DFT results

TiZrTaSe6 [#156], -0.75% equibiaxial strain in (0001); optB88-vdW; density of states within about 0.2 eV of the Fermi level: 0.396 states/eV per atom
Y4NiCu3 [#123], using the Sc4NiCu3 cell parameters; PBEsol; density of states within about 0.2 eV of the Fermi level: 0.638 states/eV per atom
TaCuAl [#107]; LDA; density of states within about 0.2 eV of the Fermi level: 0.404 states/eV per atom; mean Fermi velocity: 5.195 10⁵ m/s
ScWO4 [#65]; LDA; density of states within about 0.2 eV of the Fermi level: 0.353 states/eV per atom
niobium tetrafluoride [#139], -2% uniaxial strain parallel to [100]; r²SCAN+rVV10+SOC; density of states within about 0.2 eV of the Fermi level: 0.489 states/eV per atom; energy relative to the unstrained cell: 5.536 meV/atom; uniaxial stress, positive in tension: -6.915 GPa
TiRhAl2 [P4mm]; r2SCAN; density of states within about 0.2 eV of the Fermi level: 0.767 states/eV per atom; mean Fermi velocity: 2.370 10⁵ m/s; elastic constant C11: 146.1 GPa; elastic constant C12: 162.6 GPa; elastic constant C13: 137.9 GPa; elastic constant C33: 169.8 GPa
La3As2Bi [P-3m1]; r2SCAN; density of states within about 0.2 eV of the Fermi level: 0.105 states/eV per atom
BaTiP2 [#166], using the BaZrP2 cell parameters; HSE06; density of states within about 0.2 eV of the Fermi level: 0.121 states/eV per atom
PdNi2Zn [#123]; HSE06; density of states within about 0.2 eV of the Fermi level: 0.239 states/eV per atom; spin polarisation near the Fermi level: -30.96 %; largest spin moment on one atom: 0.939 μB
Ti2Pt [#139]; PBEsol; density of states within about 0.2 eV of the Fermi level: 0.599 states/eV per atom; mean Fermi velocity: 4.685 10⁵ m/s; shear modulus (Hill average): 79.71 GPa; Young's modulus (Hill average): 207.9 GPa; elastic constant C11: 260.9 GPa; elastic constant C12: 144.0 GPa
TaMoCo2 [#47]; MS2; density of states within about 0.2 eV of the Fermi level: 0.901 states/eV per atom
W3Zn [#223], using the Nb3Zn cell parameters; PBEsol; density of states within about 0.2 eV of the Fermi level: 0.441 states/eV per atom
Sc2CdGa3 [#156]; SOGGA; density of states within about 0.2 eV of the Fermi level: 0.415 states/eV per atom
Ba2Au2Zn [#71]; HSE03; density of states within about 0.2 eV of the Fermi level: 0.413 states/eV per atom
gamma-molybdenum monocarbide; sX-LDA; density of states within about 0.2 eV of the Fermi level: 0.180 states/eV per atom; mean Fermi velocity: 6.272 10⁵ m/s
ScSb2 [I4/mcm]; PBEsol; density of states within about 0.2 eV of the Fermi level: 0.718 states/eV per atom; shear modulus (Hill average): 19.82 GPa; Young's modulus (Hill average): 54.46 GPa; elastic constant C11: 140.9 GPa; elastic constant C12: 52.81 GPa; elastic constant C13: 49.50 GPa
HfZrSe3Te [#156], -0.75% uniaxial strain parallel to [1-100]; MVS; density of states within about 0.2 eV of the Fermi level: 0.100 states/eV per atom
TaVCSe2 [#156], using the TaNbCSe2 cell parameters; LDA; density of states within about 0.2 eV of the Fermi level: 0.251 states/eV per atom
Ni2Te [#194]; PBEsol; density of states within about 0.2 eV of the Fermi level: 0.824 states/eV per atom
Al3BP3Sb [P3m1], at 2 GPa; PBEsol; density of states within about 0.2 eV of the Fermi level: 0.153 states/eV per atom
V2Al3 [#12], +1% uniaxial strain parallel to [001]; MN15-L; density of states within about 0.2 eV of the Fermi level: 0.326 states/eV per atom
A15 Ta3Sn; HSE06 (remark: doubtful: the k-mesh, or the interpolation on it, may be too coarse); density of states within about 0.2 eV of the Fermi level: 0.816 states/eV per atom
MoTi2Al [Fm-3m], on the lattice of MoMn2Al; PBEsol; density of states within about 0.2 eV of the Fermi level: 0.686 states/eV per atom; mean Fermi velocity: 3.638 10⁵ m/s
NbW2Mo [#216]; PBEsol (remark: doubtful); density of states within about 0.2 eV of the Fermi level: 0.404 states/eV per atom
WV2C3 [#38]; PBEsol; density of states within about 0.2 eV of the Fermi level: 0.785 states/eV per atom; spin polarisation near the Fermi level: -1.65 %; shear modulus (Hill average): 183.3 GPa; Young's modulus (Hill average): 463.6 GPa; largest spin moment on one atom: 0.161 μB; Drude plasma energy (mean over directions): 4.016 eV
NiPt [#166], +0.75% equibiaxial strain in (10-10); rev-vdW-DF2; density of states within about 0.2 eV of the Fermi level: 1.528 states/eV per atom; mean Fermi velocity: 3.208 10⁵ m/s; spin polarisation near the Fermi level: -64.45 %; largest spin moment on one atom: 0.753 μB [experiment: unstrained Ni0.5Pt0.5 (alloy, Fm-3m): ordered moment 0.28 μB (for Ni, magnetic diffuse neutron scattering)]
MnCoIrSn [Pmmm]; WC; density of states within about 0.2 eV of the Fermi level: 0.727 states/eV per atom; mean Fermi velocity: 2.211 10⁵ m/s; spin polarisation near the Fermi level: 9.68 %; largest spin moment on one atom: 3.371 μB
BaCu2AlS4 [I-42m]; r²SCAN+SOC; density of states within about 0.2 eV of the Fermi level: 0.487 states/eV per atom
SnGe2C [R3m]; r2SCAN; density of states within about 0.2 eV of the Fermi level: 0.043 states/eV per atom
Nb3Ru2Mo4 [#164]; WC (remark: doubtful); density of states within about 0.2 eV of the Fermi level: 0.994 states/eV per atom
Y2CuAu [Fm-3m], on the lattice of Y2CuGa; HISS; density of states within about 0.2 eV of the Fermi level: 0.427 states/eV per atom; mean Fermi velocity: 5.872 10⁵ m/s
SnFe3Ge2 [#191], -1.5% uniaxial strain parallel to [11-20]; r2SCAN; density of states within about 0.2 eV of the Fermi level: 0.534 states/eV per atom; spin polarisation near the Fermi level: -2.93 %; largest spin moment on one atom: 2.388 μB; energy relative to the unstrained cell: 2.174 meV/atom; uniaxial stress, positive in tension: -3.177 GPa